DFT results

crystal; space group; system; measured; theory; remark; result
orthorhombic As2BGa2Sb; Imm2; -; -; r2SCAN; -; hole mass (harmonic mean over directions) 0.141 m_e
trigonal F6LiRu; P312; -; -; PBEsol; -; largest spin moment on one atom 1.716 μB
pseudobrookite-type Al2O5Ti; -; +1.2% [010] uniaxial strain; -; r2SCAN; without LO-TO splitting; highest zone-center phonon frequency 883 cm⁻¹
orthorhombic BiLa2PbZr2; Imma; -; -; r2SCAN; -; formation energy -0.63 eV per atom
tetragonal CoTa2W2; I4/mmm; -; -; PET-OMat-S (machine-learned potential); not the ground state; volume 15.9 Å³ per atom
tetragonal Al8CoFeTi2; I4/mmm; -; -; PBEsol+DMFT; -; "largest lasting moment of a d shell in the paramagnet 0.550 μB; largest instantaneous moment of a d shell 1.676 μB; mass enhancement of the quasiparticles 1.514"
tetragonal Au2PdSn; I-4m2; -; -; PBEsol; -; formation energy -0.22 eV per atom
triclinic Ga4O10Pb3Sr; P1; -; -; CAM-B3LYP; -; theoretical smallest direct gap 5.454 eV
CsRb2TlCl4; I4/mmm; -; -; HSE06; doubtful: it includes the strain energy of another functional's geometry; energy of mixing from Rb3TlCl4 and Cs3TlCl4 in the I4/mmm structure 4.298 meV/atom
Hf4AlB2Te; P-6m2; on the lattice of Hf4AlC2Te; -; r2SCAN; -; density of states within about 0.2 eV of the Fermi level 0.443 states/eV per atom
tetragonal ordered Cs0.5Rb0.5CdAs; P4mm; -; -; PBEsol; doubtful: the gap is so narrow that the bands may be inverted; mean electron effective mass 0.06 electron masses
tetragonal FH2Na3; I4/mmm; -; -; r2SCAN; without LO-TO splitting; highest zone-center phonon frequency 921 cm⁻¹
tetragonal AlCaPt; P4/nmm; -; AlCaPt (Pnma): volume 19.82 Å³/atom (293 K, diffraction); r2SCAN; -; volume 21.0 Å³ per atom
tetragonal Ag5MgSr; I-4m2; -; -; r2SCAN+D3(BJ)-ATM; -; theoretical band gap 0.00 eV
monoclinic FH4Li5; C2/m; -; -; SevenNet-l3i5 (machine-learned potential); -; volume 8.1 Å³ per atom
monoclinic ordered K0.5Na0.5CuTe0.5Se0.5; C2/m; -; -; HLE17; -; hole mass (harmonic mean over directions) 0.310 m_e
La2AgCuSi2; P-6m2; -; -; HSEsol+SOC; -; volume 22.0 Å³ per atom
tetragonal CoNiO2Te2; P4mm; -; -; r2SCAN; doubtful: the cell and its end members may not have kept one structure; energy of mixing from NiTeO and CoTeO in the P4/nmm structure 12.85 meV/atom
trigonal InSbSn; P3m1; -1.5% [0001] uniaxial strain; -; WC; -; density of states within about 0.2 eV of the Fermi level 0.404 states/eV per atom
orthorhombic N4TiVW2; Pmm2; -; -; PBEsol; -; "lowest optical phonon at the zone centre (negative if imaginary) 122.2 cm⁻¹; electron-phonon coupling constant λ 0.430; electrons' mean free path at 300 K 6.332 nm"
tetragonal C3GeSi4; I-42m; +0.5% [110] uniaxial strain; -; mBJ; -; theoretical band gap 0.79 eV
Na2Mg2PSb; P4mm; -; -; AM05; -; volume 24.4 Å³ per atom
monoclinic AsF8PTl2; C2; -; -; SCAN+rVV10; -; mean electron effective mass 1.39 electron masses
tetragonal MgNiO2; I41/amd; -; -; rigid-ion Morse (force field); not the ground state; "elastic constant C44 111.0 GPa; Poisson's ratio (Hill average) 0.250; longitudinal speed of sound in a polycrystal 7.998 km/s; transverse speed of sound in a polycrystal 4.617 km/s; elastic Debye temperature 724.2 K"